According to r2SCAN+rVV10, orthorhombic SrCaNCl (No. 74) has a computed band gap of 1.7 eV.
According to r2SCAN, cubic Li₂CaBi (No. 225) has a computed band gap of 0.0 eV.
At the HSE06 level, orthorhombic NaF (No. 65) shows a computed band gap of 7.8 eV. As measured, NaF (Fm-3m) has a band gap of 11.5 eV.
At the r2SCAN level, rock-salt LiCl shows a computed band gap of 7.3 eV. Experiment gives it an optical gap of 8.6 eV (lowest absorption peak).
According to r2SCAN+rVV10, hexagonal LuHBr₂ (No. 194) has a computed band gap of 4.0 eV.
According to HSE06, orthorhombic NaAgTe (No. 62) has a computed band gap of 1.2 eV.
According to r2SCAN+rVV10, rhombohedral CsCaCl₃ (No. 148) has a computed band gap of 5.8 eV.
According to G0W0 with spin-orbit coupling, orthorhombic AlOI (No. 29) has a computed band gap of 4.0 eV.
According to HSEsol, vacancy-ordered double perovskite Cs₂PtBr₆ has a computed band gap of 2.4 eV. Experiment gives it an optical gap of 1.88 eV (powder).
At the PBE0 level, monoclinic CuMn₂Ge₂O₆(OH)₄ (No. 14) shows a computed band gap of 4.1 eV.
According to HSE06, triclinic AgCdSi₃As₅ (No. 1) has a computed band gap of 1.1 eV.
According to r2SCAN+U, Bi4CuCoO8 (P4cc) has a computed band gap of 1.3 eV.
At the HSEsol level, trigonal CsInSn₂Te₆ (No. 162) shows a computed band gap of 0.4 eV.
According to HSE06, trigonal LiSr₂NI₂ (No. 164) has a computed band gap of 3.0 eV.
According to HSE06, O1-NiO₂ has a computed band gap of 2.5 eV.
At the HSE06 level, rhombohedral Cs₂Pb₃S₄ (No. 146) shows a computed band gap of 2.8 eV.
According to r2SCAN, hexagonal CsNi₃Sn₄Ge (No. 191) has a computed band gap of 0.0 eV.
According to HSE06, tetragonal Cs₅I₄Br (No. 87) has a computed band gap of 4.9 eV.
According to an optimally tuned hybrid with spin-orbit coupling, orthorhombic GaAl₃N₄ (No. 31) has a computed band gap of 5.7 eV. As measured, GaAl3N4 (alloy, P63mc) has a band gap of 5.2 eV (film, doped, 295 K, photoluminescence).
According to HSE06, monoclinic NaGaSi₂O₆ (No. 15) has a computed band gap of 6.5 eV.
At the r2SCAN level, Ag3Sb (Pmm2) shows a computed band gap of 0.0 eV. Experimentally, Ag3Sb (phase not stated) has a band gap of 0 eV (metallic, no gap).
At the HSE06 level, orthorhombic ThClF₃ (No. 63) shows a computed band gap of 6.5 eV.
According to HSE06, rhombohedral K₂TlH₃S₃ (No. 146) has a computed band gap of 3.4 eV.
According to an optimally tuned hybrid with spin-orbit coupling, CsH3 (R3m) has a computed band gap of 5.7 eV.